| Crystal | Space group | Case | expt. | Functional | Remark | Result |
|---|---|---|---|---|---|---|
| ordered W₀.₅Mo₀.₅SiC₂ | P3m1, no. 156 | uniaxial strain ∥ [0001]: +2% | - | OFR2 | - | computed band gap 0.00 eV |
| Nb3CrC4 | Pm-3m | +2% biaxial strain in the (001) plane | - | HSE06 | - | volume 11.1 Å^3/atom |
| Cu₂NiIn | P4/mmm, no. 123 | - | - | r2SCAN | - | ΔEf -0.02 eV per atom |
| CaF2-type cobalt disilicide | - | - | - | SOGGA | - | DOS near EF (about ±0.4 eV) 0.319 states/eV per atom |
| ordered Al₀.₅Ga₁.₅Te₃ | P1, no. 1 | - | - | PBEsol | - | bulk elastic modulus 27 GPa |
| PoTeCl2 | C2/m | - | - | HSE06+D3(BJ) | - | orientationally averaged effective hole mass (harmonic average) 0.471 mₑ; highest Γ-point phonon frequency of the simulation cell 304.5 cm-1; formation energy referenced to the C2/m phases of PoCl and TeCl -5.773 meV/atom |
| vacancy-ordered double perovskite rubidium hexachlorostannate | - | uniaxial ε_[001] = +2%, ε⊥ = 0 | unstrained Rb2SnCl6 (Fm-3m): optical gap = 4.42 eV (powder, diffuse reflectance) | RS-DDH | - | computed band gap 5.51 eV |
| Z-phase TaCrN | - | - | - | rev-vdW-DF2 | - | volume 11.1 Å^3/atom |
| TiAgCu | I4mm | - | - | HSE06 | without LO-TO splitting | highest optical phonon frequency at Γ 244 cm-1 |
| VFeCoSi | F4̄3m, no. 216 | - | VFeCoSi (alloy, Fm-3m): saturation moment per atom = 0.525 μB (film, 10 K, saturation magnetisation) | PBEsol+SOC | - | net magnetization 0.48 Bohr magnetons per atom |
| Mg₄RhAu | P4/mmm, no. 123 | same cell size and shape as Mg₄RhCu | - | PBEsol | - | DOS near EF (about ±0.2 eV) 0.263 states/eV per atom; free-carrier plasma energy averaged over all directions 5.628 eV; basal-plane Drude plasma energy ħω_p 5.859 eV; unscreened plasma frequency along c 5.136 eV; directionally averaged resistivity–mean free path product 14.54 10⁻¹⁶ Ω m²; ab-plane ρ × λ 13.21 10⁻¹⁶ Ω m² |
| Rh₅Pd | P4/mmm, no. 123 | - | - | r2SCAN | - | bulk resistivity at room temperature 8.5 μΩ-cm |
| Au₇Sn | Fm3̄m, no. 225 | - | - | HSE06 | - | bulk elastic modulus 131 GPa |
| ScAgCuAl | F4̄3m, no. 216 | - | - | PBEsol | - | bulk elastic modulus 113 GPa |
| Ca₃Al₂GaSi₂NbO₁₄ | C2, no. 5 | - | - | SevenNet-l3i5 (machine-learned potential) | - | shear modulus (VRH average) 38.08 GPa; polycrystalline Young's modulus (Hill) 101.2 GPa; highest Γ-point phonon frequency of the simulation cell 949.6 cm-1; formation energy referenced to the P321 phases of Ca₃Al₃Si₂NbO₁₄ and Ca₃Ga₃Si₂NbO₁₄ 0.713 meV/atom; νH 0.329; vL (polycrystal) 6.467 km/s |
| ordered Cs₀.₅Rb₀.₅LiZnO₂ | C222, no. 21 | uniaxial strain ∥ [001]: -2% | - | PBEsol | - | volume 14.2 Å^3/atom |
| Au₃CuAg₂ | C2/m, no. 12 | uniaxial strain ∥ [010]: +1.5% | - | rev-vdW-DF2 | - | DOS near EF (about ±0.2 eV) 0.269 states/eV per atom |
| NbNiCuAl | F4̄3m, no. 216 | - | - | LDA | - | DOS near EF (about ±0.2 eV) 0.571 states/eV per atom; mean carrier speed at the Fermi energy 3.889 10⁵ m/s; shear modulus (VRH average) 57.27 GPa; polycrystalline Young's modulus (Hill) 156.7 GPa; single-crystal elastic constant C11 235.3 GPa; single-crystal elastic constant C12 179.0 GPa |
| In₄N₃As | P3m1, no. 156 | uniaxial strain ∥ [0001]: -3.6% | - | r2SCAN | doubtful | elastic strain energy 10.24 meV/atom |
| Zr₂AuC | P6₃/mmc, no. 194 | - | - | HISS | - | volume 16.9 Å^3/atom |
| Ag₄CaSb₂ | R3̄m, no. 166 | - | - | r2SCAN | - | ΔEf -0.32 eV per atom |
| Cu₃Pt | R3̄m, no. 166 | - | - | r2SCAN | without LO-TO splitting | highest optical phonon frequency at Γ 253 cm-1 |
| Cu₂HgSiSTe₂Se | Cm, no. 8 | applied [001]–[010] shear of +2.4% | - | PBEsol | - | computed band gap 0.00 eV |
| ScAgGa₂ | P4/mmm, no. 123 | - | - | MACE-MPA-0 (machine-learned potential) | - | shear modulus (VRH average) 36.81 GPa; polycrystalline Young's modulus (Hill) 95.25 GPa; single-crystal elastic constant C11 107.8 GPa; single-crystal elastic constant C12 51.09 GPa; single-crystal elastic constant C13 63.90 GPa; single-crystal elastic constant C33 126.4 GPa |
| ordered Ga₀.₅Al₀.₂₅In₀.₂₅As₀.₇₅Sb₀.₂₅ | Cm, no. 8 | biaxial ε∥ = -1%, (100) plane | - | PET-OMat-S (machine-learned potential) | - | elastic strain energy 1.991 meV/atom; mean in-plane normal stress in the tension-positive convention -1.242 GPa |
| PbZrO3 | Imma | - | PbZrO3 (Pbam): refractive index = 2.2 (at 589 nm, greatest principal value) | HSE06+BSE | - | index of refraction n at a wavelength of 589 nm accounting for electron-hole attraction 2.600 |
| Mg₂OS | Pmmn, no. 59 | biaxial ε∥ = +1.6%, (001) plane | - | PBEsol on HSE06 bands with spin–orbit coupling | - | directionally averaged electron mobility at 300 K 140.9 cm²/Vs; directionally averaged electron mobility in the plane of the applied strain at T = 300 K 143.4 cm²/Vs; cross-plane electron mobility (normal to the strained plane, 300 K) 136.0 cm²/Vs |
| Cs₂LiBiCl₆ | Fm3̄m, no. 225 | - | - | B1WC | - | lowest ω_opt(Γ) (< 0 if imaginary) 26.07 cm-1 |
| ordered HfSn₀.₅Si₀.₅O₄ | Cmm2, no. 35 | - | - | revPBE0 | - | volume 11.2 Å^3/atom |
| TiMnCoSn | F4̄3m, no. 216 | biaxial ε∥ = +3%, (001) plane | - | r2SCAN-L | - | volume 14.4 Å^3/atom |
| ZrCuSi₂ | P4/nmm, no. 129 | - | - | PBEsol | - | volume 15.1 Å^3/atom |
| NbAsP | P4/nmm, no. 129 | same cell size and shape as HfAsP | - | r2SCAN | - | DOS near EF (about ±0.2 eV) 0.395 states/eV per atom; free-carrier plasma energy averaged over all directions 4.393 eV; basal-plane Drude plasma energy ħω_p 4.975 eV; unscreened plasma frequency along c 2.900 eV; directionally averaged resistivity–mean free path product 14.98 10⁻¹⁶ Ω m²; ab-plane ρ × λ 11.89 10⁻¹⁶ Ω m² |